| Formula | Symmetry | System | observed | Theory | Remark | Result |
|---|---|---|---|---|---|---|
| vanadium tungsten silicide (VWSi4) | Cmmm | (010) surface, film thickness 15.6 Å | - | optB88-vdW | - | work function 4.46 eV |
| AuSn intermetallic | Cmcm | neutral Au vacancy, 32-atom supercell at -1.5% (11-20) epitaxial strain | - | r²SCAN | - | density of states within about 0.4 eV of the Fermi level 0.354 states/eV per atom |
| hafnium titanium tin sulfide (Hf2TiSnS8) | Pm | - | - | SevenNet-0 (machine-learned potential) | doubtful: it includes the strain energy of another functional's geometry | formation energy -1.18 eV/atom |
| Li2AgCd intermetallic | F-43m | (100) surface, film thickness 9.2 Å | - | PBE+D3 | doubtful: it includes the strain energy of another functional's geometry | surface energy 1.04 J/m2 |
| cadmium telluride (CdTe) | - | - | shear modulus 14.2 GPa, Young's modulus 36.52 GPa (cubic), C11 53.5 GPa (300 K), C12 36.5 GPa (zinc blende), C44 20.44 GPa (single crystal, 293 K, ultrasonic), Poisson's ratio 0.41 (zincblende) | PBE | - | shear modulus (Hill average) 13.33 GPa; Young's modulus (Hill average) 35.53 GPa; elastic constant C11 46.25 GPa; elastic constant C12 29.98 GPa; elastic constant C44 18.56 GPa; Poisson's ratio (Hill average) 0.333 |
| ZrSiS (100) surface | P4/nmm | film thickness 5.3 Å | - | LDA | - | mean distance to the nearest neighbour 2.519 Å; distance between the film's outermost nuclei 3.517 Å; shortest distance between two atoms 2.452 Å |
| Ge | - | - | - | GFN1-xTB (tight binding) | - | density of states within about 0.4 eV of the Fermi level 0.079 states/eV per atom |
| ordered In0.5Ga0.5As (100) surface | Pmn2_1 | film thickness 8.3 Å | - | PW91 | - | ionization potential 4.99 eV |
| tetragonal InTlSe2 | - | - | volume 27.90 Å³/atom (diffraction) | PBEsol | - | volume 27.2 Å³/atom |
| ZrTi2CN2 (110) surface | I4mm | film thickness 8.7 Å | - | PET-OMat-S (machine-learned potential) | - | surface energy 1.14 J/m2 |
| lithium silver tantalum oxide (LiAgTa2O6) | R3 | neutral O vacancy (4-fold site), 40-atom supercell, referenced to the pure elements | - | PBE | doubtful: it includes the strain energy of another functional's geometry | formation energy 4.65 eV |
| zircon-type LuVO4 | I41/amd | (110) surface, 7.4 Å film | - | PET-OMat-S (machine-learned potential) | - | surface energy 0.77 J/m2 |
| Au4Al5Zn3 intermetallic | P-42m | neutral Au on the Zn site (next to 2 Al, 4 Au and 4 Zn), 24-atom host supercell | - | PBE | - | density of states within about 0.4 eV of the Fermi level 0.338 states/eV per atom |
| AlB2-type YB2 | P6/mmm | Sc substituting for Y, 1 in 8 | - | optB86b-vdW | doubtful: it includes the strain energy of another functional's geometry | substitution energy -0.45 eV |
| SnGeSSe (11-20) surface | R3m | film thickness 8.0 Å | - | HSE06@PBE | - | ionization potential 4.91 eV |
| Al3PAs2 | C222 | neutral Al-on-As antisite (site 1 of 3), 24-atom cell | - | revPBE+D3 | doubtful | net spin moment of the cell 0.445 μB; largest spin moment on one atom 0.146 μB |
| SnGeSb2 | I-42d | (110) surface, 11.5 Å film | - | PBEsol | - | surface energy 0.38 J/m2 |
| In3P2As | Imm2 | - | - | PET-OMAD-S (machine-learned potential) | - | bulk modulus 61 GPa |
| CuPtTeS | I-4m2 | - | - | PBE | doubtful: it includes the strain energy of another functional's geometry | formation energy 0.01 eV/atom |
| SnGaScMgN4 | Pm | N-site Si (next to 1 Ga, 2 Mg and 1 Sn), at a (100) biaxial strain of +3.6% (ordered structure's axes), site fraction 1/16 | - | LDA | doubtful: it includes the strain energy of another functional's geometry | substitution energy 4.62 eV |
| HfTiS4 | Cmmm | (010) surface, 16.8 Å film | - | r²SCAN | - | mean distance to the nearest neighbour 2.379 Å; distance between the film's outermost nuclei 16.39 Å; shortest distance between two atoms 2.295 Å |
| wurtzite GaAs (10-10) surface | - | film thickness 6.9 Å | GaAs (F-43m): electron affinity 4.07 eV (p-type) | LDA | - | electron affinity 4.11 eV |
| VNb2CN2 (110) surface | I4/mmm | film thickness 4.3 Å | - | r²SCAN | - | surface energy 1.34 J/m2 |
| Zr2Au intermetallic | I4/mmm | - | - | PET-MAD-S 1.6 (machine-learned potential) | doubtful: it relaxed to a cell whose proportions differ from the given one's by over 8% | formation energy -0.46 eV/atom |
| MoAl5 | P6322 | (10-10) surface, 12.7 Å film | - | PBEsol | - | density of states within about 0.2 eV of the Fermi level 0.343 states/eV per atom |
| magnesium zinc sulfide (Mg2ZnS3) | Immm | neutral Zn on the S site (site 2 of 2), 30-atom host supercell | - | PBE | - | mean outward shift of the defect site's first shell of neighbours 0.102 Å; largest shift of a host atom 0.372 Å |
| Sn2SiGeO8 | P1 | - | - | MACE-MPA-0+D3(BJ) (machine-learned potential) | - | bulk modulus 26 GPa |
| WMoSTe3 | P3m1 | Bi substituting for Mo, 1 in 4 | - | r²SCAN | doubtful: it includes the strain energy of another functional's geometry | substitution energy 3.74 eV |
| ZrHfSe2Te2 | P3m1 | neutral H interstitial defect, 24-atom supercell, referenced to the pure elements | - | TPSS | doubtful: it includes the strain energy of another functional's geometry | formation energy 0.69 eV |
| CaAgGaSb2 | P3m1 | In substituting for Ca, 1 in 6 | - | PBEsol | - | substitution energy 2.07 eV |
| PtZrS2Se2 | - | S-site I (next to 1 Pt and 2 Zr) in a sheet, 8.33% I doping | - | PBEsol | doubtful | ionization potential 5.52 eV |
| SrPdCdGa2 intermetallic | P4/nmm | (100) surface, film thickness 6.6 Å | - | PBE | - | calculated band gap 0.00 eV |